Tl<sub>4</sub>K<sub>2</sub>O<sub>7</sub> [P-31m, no. 162] by r²SCAN => V/N 16.8 A^3/atom
InSc<sub>2</sub>Y [P4/mmm, no. 123] by r²SCAN => V/N 25.2 A^3/atom
CaCO3 [P21] by r²SCAN => V/N 11.9 A^3/atom [lab value: CaCO3 (R-3c): volume 12.14 Å³/atom (diffraction)]
ZrIn<sub>2</sub>Cl<sub>5</sub>F [I4mm, no. 107] by r2SCAN+rVV10 => V/N 26.2 A^3/atom